DFT results

monoclinic WMo2CrC4 [Cm, No. 8] by SCAN (remark: doubtful: it includes the strain energy of another functional's geometry) -> energy relative to the Amm2 order -1.880 meV/atom
tetragonal ordered Mo3Sn0.5Si0.5 [P4/mmm, No. 123] by r2SCAN meta-GGA -> elastic constant C33 300.5 GPa, elastic constant C44 101.6 GPa, Poisson's ratio (Hill average) 0.370, longitudinal speed of sound in a polycrystal 5.820 km/s, transverse speed of sound in a polycrystal 2.641 km/s, elastic Debye temperature 354.2 K
monoclinic MoPt2S6 [C2/m, No. 12] by rev-vdW-DF2 -> density of states within about 0.2 eV of the Fermi level 0.377 states/eV per atom, spin polarisation near the Fermi level 16.20 %, largest spin moment on one atom 1.200 μB
stannite Cu2CdSnS4, ε_[110] = +0.5%, uniaxial by SCAN0 -> calculated band gap 2.00 eV [experiment: unstrained Cu2CdSnS4 (I-42m): band gap 1.38 eV]